Computed values

crystal & space group & measured & method & remark & calculated band gap [eV] \\
\hline
MgTi(BO3)2 & R-3 & - & DFT-r2SCAN & - & 3.3 \\
Al$_4$Zn$_3$O$_9$ & C2/m, No. 12 & - & DFT-HSE06 & - & 5.1 \\
monoclinic GeAs & - & band gap = 0.8 eV (monoclinic layered, single crystal, 77 K, scanning tunnelling spectroscopy) & HSEsol & - & 1.0 \\
Al$_2$Si$_7$C$_7$N$_2$ & P3m1, No. 156 & - & r2SCAN+rVV10 & - & 0.6 \\
Ga$_2$Si$_2$O$_7$ & P2$_1$/c, No. 14 & - & r2SCANh & - & 5.3 \\
Ni$_3$Mg$_{10}$O$_{16}$ & C2/m, No. 12 & - & DFT-HSE06 & - & 3.1 \\
InNaGeSe$_4$ & P2$_1$, No. 4 & - & DFT-HSE06 & - & 2.5 \\
Cu2In2O5 & Pna21 & - & DFT-HSE06 & - & 2.5 \\
RaFrSiPN$_4$ & Cmc2$_1$, No. 36 & - & DFT-HSE06 & - & 3.4 \\
Cs4In3AlSi2P8 & P21212 & - & DFT-HSE06 & - & 2.3 \\
LiGe$_{10}$MoTe$_8$Se$_4$ & P3m1, No. 156 & - & DFT-HSE06 & - & 0.7 \\
B2SO6 & Ibam & - & DFT-HSE06 & - & 8.8 \\
V$_{12}$Ag$_{12}$BrF$_{71}$ & Pm, No. 6 & - & DFT-HSE06 & - & 1.6 \\
Pr4O3I4 & Pmm2 & - & DFT-HSE06 & 4f levels left out & 1.2 \\
ScAuO$_2$ & R$\bar{3}$m, No. 166 & - & DFT-HSE06 & - & 3.0 \\
PbTe$_{23}$S$_{12}$O$_{84}$ & P1, No. 1 & - & DFT-HSE06 & - & 2.8 \\